According to DFT (r2SCAN), Fe7Ta6 μ phase (10-11) (8.2 Å film) has a magnetic moment per atom of 1.19 μ_B/atom.

According to DFT (r2SCAN), Cl3KMn (101) (space group P4/mbm) (8.1 Å film) (remark: not the ground state) has a magnetic moment per atom of 1.00 μ_B/atom.

According to DFT-LDA, an atomically thin sheet of ClSV (space group C2/m) (1 layer) has a magnetic moment per atom of 0.04 μ_B/atom.

At the optPBE-vdW level, a (110) film of BaCaZn (about 11 Å thick, with Eu for the outermost Ba) shows a magnetic moment per atom of 1.21 μ_B/atom.

At the HSE12 level, alpha-O4TeV (001) (18.1 Å film) shows a magnetic moment per atom of 0.17 μ_B/atom.

According to hybrid DFT (HSE06), Au2MgMn (110) (space group P4/mmm) (4.5 Å film) has a magnetic moment per atom of 1.18 μ_B/atom.

At the M05-2X level, Ag2Cr2S6Sb (space group C2/m) shows a magnetic moment per atom of 0.45 μ_B/atom.

At the r2SCAN+rVV10 level, Ni6Pt (space group R-3) shows a magnetic moment per atom of 0.71 μ_B/atom.

According to DFT (PBEsol), Co2La (11-20) (space group P6/mmm) (9.7 Å film) has a magnetic moment per atom of 0.64 μ_B/atom.

According to HSE12, Al3MnNi2 (110) (space group P4/mmm) (4.0 Å film) has a magnetic moment per atom of 0.62 μ_B/atom.

According to DFT (r2SCAN), a sheet of Co2TeO3Cl2 (space group P21/m) (2 layers) has a magnetic moment per atom of 0.75 μ_B/atom.

At the DFT (r2SCAN) level, ThCr2Si2-type Fe2HoSi2 (100) (space group I4/mmm) (3.9 Å film) (remark: doubtful: the cell isn't fully relaxed) shows a magnetic moment per atom of 1.71 μ_B/atom.

According to optPBE-vdW, Co3FeNi3 (11-20) (space group R3m) (6.1 Å film) has a magnetic moment per atom of 1.42 μ_B/atom.

According to DFT (PBEsol), AlCu3Ti2 (100) (space group Cmmm) (4.1 Å film) has a magnetic moment per atom of 0.36 μ_B/atom.

According to BEEF-vdW, MnO6SrTe (11-20) (space group P312) (10.2 Å film) has a magnetic moment per atom of 0.33 μ_B/atom.

At the DFT (r2SCAN) level, CaIrO3 (space group R-3) shows a magnetic moment per atom of 0.20 μ_B/atom. Experiment gives CaIrO3 (Cmcm) a saturation moment per atom of 0.008 μB (polycrystal, 5 K, SQUID magnetometry).

According to WC, BrCl5Rb2Ru (100) (space group I4mm) (14.1 Å film) has a magnetic moment per atom of 0.22 μ_B/atom.

According to hybrid DFT (HSE06), Co4NiPd (space group Amm2) has a magnetic moment per atom of 1.50 μ_B/atom.

According to LDA+U+SOC, an atomically thin sheet of I3Pu (space group Cmcm) (1 layer) (remark: doubtful: differences from other cells or methods may come from unequal k-meshes, smearings or other settings) has a magnetic moment per atom of 1.16 μ_B/atom.

According to hybrid DFT (HSE06), Cr2F8MnZn (100) (space group C2/m) (10.2 Å film) (remark: not the ground state) has a magnetic moment per atom of 1.08 μ_B/atom.

At the DFT (r2SCAN) level, CuFePd4Pt3 (space group Fmm2) shows a magnetic moment per atom of 0.58 μ_B/atom.

At the optB88-vdW level, Br10CoY6 (010) (space group P-1) (8.0 Å film) shows a magnetic moment per atom of 0.00 μ_B/atom.

At the DFT (PBEsol) level, the (0001) surface of Co2Ni3Cu (space group P-3m1) (18.2 Å film) shows a magnetic moment per atom of 0.83 μ_B/atom.

At the DFT (PBEsol) level, BMnSi (010) (space group P2_1/m) (4.3 Å film) shows a magnetic moment per atom of 0.44 μ_B/atom.

At the hybrid DFT (HSE06) level, CrIr5 (10-10) (space group P-62m) (8.1 Å film) shows a magnetic moment per atom of 0.51 μ_B/atom.

At the DFT (PBEsol) level, CoGa2Ir (110) (space group P4/mmm) (6.3 Å film) shows a magnetic moment per atom of 0.10 μ_B/atom.

According to v2-sregTM, a (0001) surface slab of Ru3Ta (about 9 Å thick, with Co for the outermost Ru) has a magnetic moment per atom of 0.52 μ_B/atom.

According to DFT (PBEsol), CuMoO4-III (remark: not the ground state; doubtful: two programs disagree under PBEsol) has a magnetic moment per atom of 0.15 μ_B/atom.

At the HSE12 level, I6Rb2Re (111) (space group Fm-3m) (6.5 Å film) (remark: not the ground state) shows a magnetic moment per atom of 0.33 μ_B/atom.

At the DD-RSH-CAM level, NaLiMn2Cl6 (space group R3) shows a magnetic moment per atom of 1.00 μ_B/atom.

According to DFT (PBEsol), PtSiSm (110) (space group I4_1md) (5.9 Å film) has a magnetic moment per atom of 1.93 μ_B/atom.

According to BEEF-vdW, Co2FeNi (110) (space group P4mm) (7.0 Å film) has a magnetic moment per atom of 1.71 μ_B/atom.